Calculated properties

Compound & Symmetry & Case & Functional & Remark & Result & observed \\
\hline
strontium tungsten oxide (SrWO$_4$) & C2/c & - & PBEsol & - & lattice parameter along the a axis 7.662 Å; cell parameter along the b axis 11.84 Å; c-axis length 5.418 Å & - \\
Cu$_2$NiTe$_4$Zn & I$\bar{4}$2m & Ag$_{\mathrm{Cu}}$, 1 in every 8 substituted & r2SCAN & - & lattice parameter along the a axis 5.895 Å; c-axis length 11.79 Å; average nearest-neighbor distance at the 4-coordinate dopant site 2.725 Å; atomic volume change ΔΩ/Ω$_0$ 1.385 % & - \\
CoMn & Pm-3m & - & r2SCAN & - & lattice parameter along the a axis 2.843 Å; volumetric mass density 8.232 g cm⁻³; mean nearest-neighbour (NN) spacing 2.462 Å; average distance d$_{avg}$ from Co to the 8 nearest atoms 2.462 Å & - \\
Si$_2$Ta$_2$V & P4/mbm & Cr$_{\mathrm{V}}$, 1 in every 6 substituted & r2SCAN & doubtful: the cells may be in different spin or electronic states, so their differences needn't come from the stated change & lattice parameter along the a axis 6.479 Å; c-axis length 3.541 Å; average nearest-neighbor distance at the 4-coordinate dopant site 2.529 Å; atomic volume change ΔΩ/Ω$_0$ 0.241 % & - \\
ordered Hf$_{0.5}$Zr$_{1.5}$N & Amm2 & S$_{\mathrm{N}}$ (next to 1 Hf and 5 Zr), 1 in every 8 substituted & r2SCAN & - & lattice parameter along the a axis 3.330 Å; cell parameter along the b axis 7.744 Å; c-axis length 7.685 Å; average nearest-neighbor distance at the 6-coordinate dopant site 2.432 Å; atomic volume change ΔΩ/Ω$_0$ 3.581 % & - \\
pyrite-type plumbic oxide & - & Sn$_{\mathrm{Pb}}$, 1 in every 16 substituted & r2SCAN & - & lattice parameter along the a axis 5.349 Å; average nearest-neighbor distance at the 6-coordinate dopant site 2.094 Å; atomic volume change ΔΩ/Ω$_0$ -0.969 % & - \\
Mg2Cd2ZnTe5 & I-4m2 & In substituting for Cd, 25% In & r2SCAN & - & lattice parameter along the a axis 4.561 Å; c-axis length 32.64 Å; average nearest-neighbor distance at the 4-coordinate dopant site 2.970 Å; atomic volume change ΔΩ/Ω$_0$ 1.954 % & - \\
CaGeTe2 & R-3m & Sb substituting for Te, 1 in 14 & r2SCAN & - & lattice parameter along the a axis 4.347 Å; c-axis length 21.89 Å; average nearest-neighbor distance at the 6-coordinate dopant site 3.019 Å; atomic volume change ΔΩ/Ω$_0$ -0.262 % & - \\
AtBa$_2$FO & C2/m & K$_{\mathrm{Ba}}$ (5-fold site), 1 in every 12 substituted & r2SCAN & - & lattice parameter along the a axis 14.35 Å; cell parameter along the b axis 4.421 Å; c-axis length 10.77 Å; average nearest-neighbor distance at the 5-coordinate dopant site 2.675 Å; atomic volume change ΔΩ/Ω$_0$ 0.054 % & - \\
AuCa$_4$Pt & - & (101)-oriented film, t$_{film}$ ≈ 12 Å, surface ∥ parent {111}_cubic & PBEsol & - & lattice parameter along the a axis 4.941 Å; cell parameter along the b axis 8.591 Å; mean nearest-neighbour (NN) spacing 2.974 Å; thickness between the outermost atoms 10.31 Å & - \\
Al$_3$NiTi$_2$ & P6$_3$/mmc & - & PBEsol & - & lattice parameter along the a axis 5.100 Å; c-axis length 7.761 Å; volumetric mass density 4.472 g cm⁻³; mean nearest-neighbour (NN) spacing 2.569 Å; average distance d$_{avg}$ from Ni to the 6 nearest atoms 2.442 Å & - \\
MnS$_4$Ti & C2/m & - & r2SCAN+rVV10 & - & lattice parameter along the a axis 12.80 Å; cell parameter along the b axis 3.377 Å; c-axis length 5.812 Å; volumetric mass density 3.409 g cm⁻³; mean nearest-neighbour (NN) spacing 2.361 Å; average distance d$_{avg}$ from Ti to the 6 nearest atoms 2.412 Å & - \\
Al$_3$FeRu$_4$ & P4/mmm & Co$_{\mathrm{Fe}}$, 1 in every 4 substituted & PBEsol & - & lattice parameter along the a axis 4.171 Å; c-axis length 5.936 Å; average nearest-neighbor distance at the 8-coordinate dopant site 2.543 Å; atomic volume change ΔΩ/Ω$_0$ -0.273 % & - \\
ZrCu2Ga & P63/mmc & Hf substituting for Zr, 1 in 8 & r2SCAN & - & lattice parameter along the a axis 4.162 Å; c-axis length 8.044 Å; average nearest-neighbor distance at the 8-coordinate dopant site 2.712 Å; atomic volume change ΔΩ/Ω$_0$ -0.232 % & - \\
P$_7$Ru$_{12}$Sc$_2$ & P$\bar{6}$ & - & r2SCAN & - & lattice parameter along the a axis 9.290 Å; c-axis length 3.889 Å & - \\
Cu$_2$In$_2$Pb$_3$ & P2/m & - & PBEsol & - & lattice parameter along the a axis 3.355 Å; cell parameter along the b axis 3.255 Å; c-axis length 15.02 Å; volumetric mass density 9.972 g cm⁻³; mean nearest-neighbour (NN) spacing 2.984 Å; average distance d$_{avg}$ from Pb to the 4 nearest atoms 2.935 Å & - \\
HfPtS2Se2 & P3m1 & - & r2SCAN+D3(BJ) & - & lattice parameter along the a axis 3.651 Å; c-axis length 11.41 Å & - \\
NpB2C & R-3m & - & PBEsol & - & lattice parameter along the a axis 6.502 Å; c-axis length 10.48 Å & a = 6.532, c = 10.769 Å (ThB2C-type rhombohedral, single crystal, 295 K, hexagonal setting, single-crystal X-ray diffraction) \\
ordered In$_{0.25}$Ga$_{0.75}$P$_{0.75}$As$_{0.25}$ & Pm & - & r2SCAN & - & lattice parameter along the a axis 6.531 Å; cell parameter along the b axis 3.952 Å; c-axis length 6.866 Å & - \\
HgPSb & P3m1 & S$_{\mathrm{Sb}}$, 1 in every 9 substituted & PBEsol & - & lattice parameter along the a axis 3.780 Å; c-axis length 5.477 Å; average nearest-neighbor distance at the 3-coordinate dopant site 2.365 Å; atomic volume change ΔΩ/Ω$_0$ -2.011 % & - \\
AuCuGa$_2$La & Cmme & Zn$_{\mathrm{Au}}$, 1 in every 6 substituted & r2SCAN & - & lattice parameter along the a axis 6.148 Å; cell parameter along the b axis 6.173 Å; c-axis length 10.21 Å; average nearest-neighbor distance at the 4-coordinate dopant site 2.616 Å; atomic volume change ΔΩ/Ω$_0$ -0.584 % & - \\
AsSbScY & R3m & - & r2SCAN & - & lattice parameter along the a axis 4.120 Å; c-axis length 20.40 Å; volumetric mass density 5.490 g cm⁻³; mean nearest-neighbour (NN) spacing 2.861 Å; average distance d$_{avg}$ from Sb to the 6 nearest atoms 3.000 Å & - \\
Ta$_8$W & I4/mmm & - & r2SCAN & - & lattice parameter along the a axis 9.880 Å; c-axis length 3.278 Å; volumetric mass density 16.93 g cm⁻³; mean nearest-neighbour (NN) spacing 2.819 Å; smallest interatomic separation 2.807 Å & - \\
MgZrRh & Pnma & Ir substituting for Rh, 1 in 8 & r2SCAN & - & lattice parameter along the a axis 5.619 Å; cell parameter along the b axis 4.728 Å; c-axis length 8.204 Å; average nearest-neighbor distance at the 8-coordinate dopant site 2.811 Å; atomic volume change ΔΩ/Ω$_0$ -0.018 % & - \\
ordered Mg$_{0.5}$Cd$_{0.5}$S$_{0.75}$Se$_{0.25}$ & P3m1 & I$_{\mathrm{S}}$ (site 2 of 3), 1 in every 12 substituted & r2SCAN & - & lattice parameter along the a axis 4.191 Å; c-axis length 13.62 Å; average nearest-neighbor distance at the 4-coordinate dopant site 2.980 Å; atomic volume change ΔΩ/Ω$_0$ 4.138 % & - \\
Sr2NbN3 & C2/c & Hf substituting for Nb, 1 in 4 & HSE06 & - & lattice parameter along the a axis 6.035 Å; cell parameter along the b axis 11.25 Å; c-axis length 12.65 Å; average nearest-neighbor distance at the 4-coordinate dopant site 2.038 Å; atomic volume change ΔΩ/Ω$_0$ 1.387 % & - \\
beta-Al2TiO5 & Cmcm & Cu substituting for Al, 1 in 12 & r2SCAN & - & lattice parameter along the a axis 3.588 Å; cell parameter along the b axis 9.344 Å; c-axis length 9.786 Å; average nearest-neighbor distance at the 6-coordinate dopant site 2.003 Å; atomic volume change ΔΩ/Ω$_0$ 1.033 % & - \\
Ta2WN3 & P31m & Mo substituting for Ta, 1 in 12 & r2SCAN & - & lattice parameter along the a axis 5.196 Å; c-axis length 2.892 Å; average nearest-neighbor distance at the 6-coordinate dopant site 2.170 Å; atomic volume change ΔΩ/Ω$_0$ 0.068 % & - \\
calcium metastannate (CaSnO$_3$) & R$\bar{3}$ & Mg$_{\mathrm{Ca}}$, 1 in every 14 substituted & r2SCAN & - & lattice parameter along the a axis 5.489 Å; c-axis length 15.21 Å; average nearest-neighbor distance at the 6-coordinate dopant site 2.244 Å; atomic volume change ΔΩ/Ω$_0$ -1.083 % & - \\
FeIr3 & P4/mmm & Sb substituting for Ir (site 2 of 2), 1 in 24 & PBEsol & - & lattice parameter along the a axis 3.795 Å; c-axis length 3.765 Å; average nearest-neighbor distance at the 12-coordinate dopant site 2.735 Å; atomic volume change ΔΩ/Ω$_0$ 1.402 % & - \\
Mo$_2$S$_5$SeTi & - & I$_{\mathrm{S}}$ (site 1 of 5) in a sheet, 1 in every 15 substituted & r2SCAN & - & lattice parameter along the a axis 3.264 Å; cell parameter along the b axis 17.12 Å; thickness between the outermost atoms 3.590 Å; average nearest-neighbor distance at the 3-coordinate dopant site 2.756 Å; relative variation of the area per atom 1.206 % & - \\
rhombohedral elemental bismuth & - & Sb$_{\mathrm{Bi}}$, 1 in every 32 substituted & r2SCAN & - & lattice parameter along the a axis 4.529 Å; c-axis length 12.38 Å; average nearest-neighbor distance at the 6-coordinate dopant site 3.316 Å; atomic volume change ΔΩ/Ω$_0$ -0.366 % & - \\